Computed values

cadmium diphosphide in Pna21, +2.4% biaxial strain in the (001) plane | PET-OMat-S (machine-learned potential) | atomic volume: 24.6 A^3/atom [experimental value: unstrained CdP2 (Pna21): volume = 23.07 Å³/atom (diffraction)]
ZnCdSn2P3As in P1, -1% biaxial strain in the (001) plane | DFT-r2SCAN | atomic volume: 24.4 A^3/atom
Cd3Al3Sb3SO2 in Cm | DFT-HSE06 | atomic volume: 24.0 A^3/atom
Ir5Ni in P4/mmm, +1% biaxial strain in the (110) plane | SevenNet-0 (machine-learned potential) | atomic volume: 14.0 A^3/atom
HfFeGa5 in P4/mmm, -2.4% uniaxial strain along [100] | DFT-r2SCAN | atomic volume: 15.5 A^3/atom
CoNi3S4 in P-43m | optB88-vdW | atomic volume: 16.5 A^3/atom
Nb5Pd in Cmmm, +1% biaxial strain in the (010) plane | PET-OMat-S (machine-learned potential) | atomic volume: 17.9 A^3/atom
CaMn2NP in Cmcm | PET-OMat-S (machine-learned potential) | atomic volume: 12.9 A^3/atom